Simulation summary

Within r2SCAN+D4, tetragonal GST-415 (Ge4SbTe5) (I4/m) is found to have a magnetization M of 0.0 μB per atom.
Within r2SCAN+U, orthorhombic manganese orthovanadate (Mn3V2O8) (Cmce) is found to have a ΔEf of -2.3 eV atom⁻¹.
Within r2SCAN+U+rVV10, orthorhombic CoPO3F (Cmc21) is found to have a magnetization M of 0.0 μB per atom.
LaRhIn2 (Cmcm) was studied in r2SCAN, where its ρ equals 8.42 g/cm³, its formation energy with respect to competing phases equals -63 meV atom⁻¹, its cohesive energy Ec equals 4.31 eV atom⁻¹ and its DOS at the Fermi level equals 0.40 per eV per atom.
trigonal In2SrTe2Cl2 (P3m1) was studied in r2SCAN, where its ε∞ (r2SCAN) equals 5.54.
Within r2SCAN, trigonal Mn2PI (P-3m1) is found to have a ρ of 4.84 g/cm³, a formation energy with respect to competing phases of 25 meV atom⁻¹ and a cohesive energy Ec of 3.41 eV atom⁻¹.
Within r2SCAN+U, cubic VRbF3 (Fd-3m) is found to have an atomic volume of 17 Å³/atom. As measured, VRbF3 (Pm-3m) has a volume of 14.63 Å³/atom (diffraction).
Within PBE+U, tetragonal ReNiF6 (I4/m) is found to have a largest atomic magnetic moment of 1.77 μB, a net magnetization of 0.00 T and a min(E_non-FM) − EFM of -7 meV per magnetic atom.
Within HSE06, tetragonal AgBaTeF (P4/nmm) is found to have a calculated bandgap of 2.4 eV.
CaMgPt2 (Fm-3m) was studied in r2SCAN, where its atomic volume equals 18 Å³/atom.
Within r2SCAN with spin-orbit coupling, LiGaSe2 (I-42d) is found to have a CBM Rashba splitting parameter calculated with r²SCAN of 0.01 eV Å and a r2SCAN VBM valley splitting of 0.000 meV.
Within r2SCAN+rVV10, cubic BiTlK2 (Fm-3m) is found to have a magnetization M of 0.0 μB per atom.